Computed values

1. zinc-blende ZnTe, under biaxial strain of -1% in the (110) plane: DFT-LDA volume per atom 27.0 Å^3/atom; vs experiment: unstrained ZnTe (F-43m): volume 28.08 Å³/atom (diffraction)
2. zirconium monophosphide (Fm-3m, no. 225), pressure: 7.5 GPa: optB88-vdW volume per atom 17.8 Å^3/atom; vs experiment: ZrP (Fm-3m) at ambient pressure: volume 18.30 Å³/atom (diffraction)
3. Ca₂ZnN₂ (I4/mmm, no. 139): SevenNet-0 (machine-learned potential) volume per atom 16.4 Å^3/atom; vs experiment: volume 16.26 Å³/atom (diffraction)
4. InGaS₂ (P-6m2, no. 187): optB88-vdW volume per atom 24.7 Å^3/atom
5. CSi₂ (C2/m, no. 12), under biaxial strain of -0.8% in the (100) plane: MEAM (force field) volume per atom 13.1 Å^3/atom
6. Zr2I3Br3 (Pm), at 1 GPa: PBE+D3(BJ) volume per atom 31.7 Å^3/atom
7. Zr3Sn (Fm-3m): DFT (PBE) volume per atom 22.4 Å^3/atom; vs experiment: Zr3Sn (Pm-3n): volume 22.31 Å³/atom (diffraction)
8. HfMoN₂ (Pmm2, no. 25): DFT (PBE) volume per atom 11.0 Å^3/atom
9. Cd₂ZnTe₃ (Imm2, no. 44), +0.75% [001] uniaxial strain: bond-order (force field) volume per atom 31.7 Å^3/atom
10. 2H-silicon carbide (P6₃mc, no. 186): Tersoff (force field) volume per atom 10.4 Å^3/atom; vs experiment: volume 10.34 Å³/atom (diffraction)
11. Mo₂SSe₃ (P3m1, no. 156): GFN1-xTB (tight binding) (remark: doubtful: it relaxed to a cell whose proportions differ from the given one's by over 8%) volume per atom 19.6 Å^3/atom
12. VNbC₂ (P-6m2, no. 187): PET-OMat-S (machine-learned potential) volume per atom 10.2 Å^3/atom